- Rh$_2$NiPtAl$_4$ in Amm2, at a pressure of 10 GPa: HSE volume 12.6 Å³ per atom
- TaAu$_3$ in Fm$\bar{3}$m: GGA-PBEsol volume 17.1 Å³ per atom
- C$_4$H$_5$N$_3$O$_5$ in P$\bar{1}$, at a pressure of 3 GPa: r2SCAN+D3(BJ) volume 8.3 Å³ per atom; vs measured: C4H5N3O5 (P-1) at ambient pressure: volume = 9.84 Å³/atom (170 K, diffraction)
- BaCo$_2$GaAs in Cmme, nonmagnetic calculation: GGA-PBEsol volume 19.1 Å³ per atom
- Mn2Ge in P63/mmc, +2.25% biaxial strain in the (0001) plane: WC volume 12.7 Å³ per atom
- HgMg2S2Te in P3m1, -0.5% uniaxial strain along [0001]: HSE volume 26.8 Å³ per atom
- LuCuSSe in C2/m: GGA-PBEsol volume 20.3 Å³ per atom
- MoPtGa in Cmmm: GGA-PBEsol volume 15.0 Å³ per atom
- MnRh$_2$Se$_4$ in C2/m: GGA-PBEsol volume 18.5 Å³ per atom
- Ba2HfSe4 in P21/m: PET-OMat-S (machine-learned potential) volume 34.7 Å³ per atom
- Ba$_5$Ga$_6$ in P$\bar{6}$m2: HSE volume 31.2 Å³ per atom
- Co$_2$AgCu in I$\bar{4}$m2: SevenNet-l3i5 (machine-learned potential) volume 13.1 Å³ per atom
- ScIn2Ga2N5 in Imm2: vdW-DF-C09 volume 13.8 Å³ per atom
- W$_2$Si$_3$C$_5$ in Imm2, [010] axis strained uniaxially by +1.5%: r²SCAN volume 11.6 Å³ per atom
- kesterite Cu2ZnSnSe4 in I-4: PET-OMat-S (machine-learned potential) volume 23.9 Å³ per atom; vs measured: Cu2ZnSnSe4 (I-42m): volume = 22.93 Å³/atom (diffraction)
- Ag2FeSnS4 in Fmm2, -2% biaxial strain in the (001) plane: GGA-PBEsol volume 21.5 Å³ per atom; vs measured: unstrained Ag2FeSnS4 (I-42m): volume = 22.57 Å³/atom (diffraction)
- TiMo$_{15}$ in Pm$\bar{3}$m: r²SCAN volume 15.6 Å³ per atom
- Cu2Ga2SeTe3 in P1: PET-MAD-S 1.6 (machine-learned potential) volume 26.0 Å³ per atom
- LaH$_2$I in R$\bar{3}$m: r2SCAN+D3(BJ) volume 20.7 Å³ per atom
- FeCo$_2$PtN in P4/mmm: DFT-LDA volume 10.4 Å³ per atom
- BeCdSnGeP$_4$ in I$\bar{4}$: r²SCAN volume 21.3 Å³ per atom
- AgAl$_4$ in R$\bar{3}$m: MACE-MPA-0 (machine-learned potential) volume 16.7 Å³ per atom
- CSe$_2$ in P4$_2$/mnm: HSE06+D3 volume 35.7 Å³ per atom
- RuAl2 in Fddd, +2.4% uniaxial strain along [010]: r²SCAN volume 14.0 Å³ per atom
- La$_6$MoO$_{12}$ in R$\bar{3}$: r2SCAN+D3(BJ) volume 15.9 Å³ per atom
- Rb$_3$K$_2$AuSb$_2$ in R$\bar{3}$m: PET-OMAD-S (machine-learned potential) volume 37.5 Å³ per atom
- CdCu$_7$O$_8$ in P3m1, biaxially strained by -0.5% in the (0001) plane: r²SCAN volume 11.7 Å³ per atom
- EuPtAl2 in Cmcm: HSE volume 21.6 Å³ per atom
- MoCoSi in F$\bar{4}$3m: DFT-LDA volume 13.5 Å³ per atom
- rhombohedral LiNiO$_2$, at a pressure of 4 GPa: GGA-PBEsol volume 8.0 Å³ per atom
- Ge$_7$Si$_4$C$_3$ in R3m: GGA-PBEsol volume 17.0 Å³ per atom
- IrPd7 in Fm-3m: vdW-DF2 volume 16.8 Å³ per atom